Computed values

1. ZrSi3C4 (space group Amm2): DFT (PBEsol) volume 11.7 Å³/atom
2. SnCdCu$_{2}$STe$_{3}$ (space group Cm, monoclinic): DFT (PBEsol) formation energy -0.22 eV/atom
3. Sr-Au-Ga compound Sr$_{2}$AuGa$_{3}$ (space group P$\bar{6}$m2, hexagonal): MS-PBEl density of states within about 0.2 eV of the Fermi level 0.694 states/eV per atom
4. CdP$_{2}$O$_{6}$ (space group P$\bar{3}$1m, trigonal): PET-MAD-S 1.6 (machine-learned potential) elastic constant C44 55.19 GPa, Poisson's ratio (Hill average) 0.278, longitudinal speed of sound in a polycrystal 7.768 km/s, transverse speed of sound in a polycrystal 4.308 km/s, elastic Debye temperature 669.5 K
5. strontium telluride (SrTe) (space group P6$_{3}$/mmc, hexagonal), -1.2% [11$\bar{2}$0] uniaxial strain: DFT (LDA) calculated smallest direct gap 1.915 eV [expt.: unstrained SrTe (Fm-3m): smallest direct gap 3.6 eV (optical spectroscopy)]
6. AgBGeO$_{4}$ (space group I$\bar{4}$, tetragonal): MACE-MPA-0+D3(BJ) (machine-learned potential) elastic constant C44 24.27 GPa, Poisson's ratio (Hill average) 0.373, longitudinal speed of sound in a polycrystal 5.643 km/s, transverse speed of sound in a polycrystal 2.540 km/s, elastic Debye temperature 370.4 K
7. GeSi2 (space group Imma), at 4 GPa: DFT (r2SCAN) longest distance from Ge to its first shell of neighbours 2.401 Å, change in volume -4.016 %
8. rubidium lead iridium hydride (RbPbIrH$_{6}$) (space group P3m1, trigonal): rMGGAC hole mass (harmonic mean over directions) 2.163 m_e
9. LuTaSe4 (space group P2/c): r2SCAN+D3(BJ) lowest optical phonon at the zone centre (negative if imaginary) 53.20 cm⁻¹
10. Mo-Pt-Al compound Mo$_{5}$PtAl$_{2}$ (space group P$\bar{4}$m2, tetragonal): DFT (PBEsol) elastic constant C33 401.0 GPa, elastic constant C44 70.36 GPa, Poisson's ratio (Hill average) 0.322, longitudinal speed of sound in a polycrystal 5.945 km/s, transverse speed of sound in a polycrystal 3.046 km/s, elastic Debye temperature 411.8 K
11. BSe (space group R$\bar{3}$m, rhombohedral): HSE06+D3(BJ) calculated smallest direct gap 3.955 eV
12. Ti-Ni compound TiNi$_{2}$ (space group Cmcm, orthorhombic), +2% [010] uniaxial strain: hybrid DFT (HSE06) volume 12.1 Å³/atom
13. barium zinc fluoride (Ba$_{2}$ZnF$_{6}$) (space group P$\bar{3}$m1, trigonal), -0.75% [0001] uniaxial strain: DFT (PBEsol) volume 14.2 Å³/atom
14. YAg4Zn2 (space group I4/mmm): GAM volume 19.9 Å³/atom
15. AuIn2 (space group Fm-3m): rev-vdW-DF2 volume 24.3 Å³/atom [expt.: volume 22.91 Å³/atom (diffraction)]
16. Sr-Zn-Al compound SrZn$_{3}$Al$_{4}$ (space group P4/mmm, tetragonal): DFT (LDA) formation energy -0.21 eV/atom
17. rubidium calcium hydride (RbCaH$_{3}$) (space group Pm$\bar{3}$m, cubic): hybrid DFT (HSE06) (remark: without LO-TO splitting) highest zone-center phonon 1113 cm-1
18. Ag-Au-Sn compound AgAuSn$_{8}$ (space group C222, orthorhombic), (100) biaxial strain, ε = +1%: PET-OMat-S (machine-learned potential) volume 26.7 Å³/atom
19. Zn-Cu-Ag compound ZnCuAg$_{4}$ (space group C2/m, monoclinic): hybrid DFT (HSE06) formation energy 0.01 eV/atom
20. barium lutetium oxide (Ba$_{3}$Lu$_{4}$O$_{9}$) (space group R3, rhombohedral), -0.75% [1$\bar{1}$00] uniaxial strain: PET-OMat-S (machine-learned potential) energy relative to the unstrained cell 0.484 meV/atom, uniaxial stress, positive in tension -1.283 GPa
21. silver gallium oxide (AgGaO$_{2}$) (space group I$\bar{4}$2d, tetragonal): DFT (PBEsol) formation energy -1.17 eV/atom
22. Ga2BAlN3As (space group Pm): SevenNet-l3i5 (machine-learned potential) volume 12.1 Å³/atom
23. silver copper indium telluride (AgCuIn$_{2}$Te$_{4}$) (space group I$\bar{4}$2m, tetragonal), (001) biaxial strain, ε = +2%: B3LYP calculated band gap 0.79 eV
24. Hf3Ni2Cu (space group P4/mmm): SevenNet-l3i5 (machine-learned potential) bulk modulus 156 GPa
25. Mo-Pt-Cu compound Mo$_{2}$PtCu (space group Pmm2, orthorhombic): DFT (LDA) calculated band gap 0.00 eV
26. cerium tin oxide (CeSnO$_{4}$) (space group P4/mmm, tetragonal), (001) biaxial strain, ε = -3%: rev-vdW-DF2 volume 12.2 Å³/atom
27. ordered In$_{1.5}$Al$_{0.5}$S$_{3}$ (space group Cm, monoclinic): CHGNet 0.3.0+D3(BJ) (machine-learned potential) lowest optical phonon at the zone centre (negative if imaginary) -54.61 cm⁻¹
28. lanthanum silver oxide (LaAgO$_{2}$) (space group P6$_{3}$/mmc, hexagonal): hybrid DFT (HSE06) volume 19.4 Å³/atom
29. β1-AlCu$_{3}$ (space group Fm$\bar{3}$m, cubic), -1% [001] uniaxial strain: EAM (force field) energy relative to the unstrained cell 0.054 meV/atom, uniaxial stress, positive in tension -0.144 GPa
30. Mg-Li compound Mg$_{5}$Li (space group P$\bar{6}$2m, hexagonal): vdW-DF3-opt1 density of states within about 0.2 eV of the Fermi level 0.346 states/eV per atom
31. ordered Ba$_{0.25}$Ca$_{0.75}$O (space group P4/mmm, tetragonal): CAM-B3LYP+SOC elastic constant C33 171.6 GPa, elastic constant C44 58.16 GPa, Poisson's ratio (Hill average) 0.245, longitudinal speed of sound in a polycrystal 6.489 km/s, transverse speed of sound in a polycrystal 3.769 km/s, elastic Debye temperature 493.0 K
32. CB4Cl6O (space group R3m), at 3 GPa: rVV10 lowest optical phonon at the zone centre (negative if imaginary) 39.36 cm⁻¹